- tetradymite-type Bi2Se2Te: GFN1-xTB (tight binding) V/N 27.3 A^3/atom [measured: volume = 29.43 Å³/atom (diffraction)]
- monoclinic NbTaIn2O8 (space group P2), under biaxial strain of +1.2% in the (010) plane: GGA-PBEsol V/N 12.2 A^3/atom